First-principles data

Formula, Space group, Case, Functional, Formation energy from the elements [eV per atom], observed
2H-MoTe2, P63/mmc, -, rev-vdW-DF2, -0.25, "MoTe2 (P21/m): formation enthalpy -84 kJ/mol (powder, 298.15 K, quoted from O'Hare and Hope)"
PtCu3, Pm-3m, -, r2SCAN, -0.16, "formation enthalpy -43.19 kJ/mol (powder, direct synthesis calorimetry)"
orthorhombic cadmium titanate, Pnma, -, r²SCANh, -2.54, "CdTiO3 (R-3): formation enthalpy -1231 kJ/mol (298 K, Barin's thermochemical tables)"
Bi2MnTiO6, Pc, -, r²SCAN+U, -2.08, -
orthorhombic MoV2O8, Pmn21, spin polarization neglected, r²SCAN+U, -2.13, -
orthorhombic Nb2CaO4, Pbcm, -, r²SCAN+rVV10, -2.97, -
Zr2TaNb6Pb, Pmma, -, PBEsol, -0.04, -
Mg4Al2Te7, C2, -, r²SCANh, -0.90, -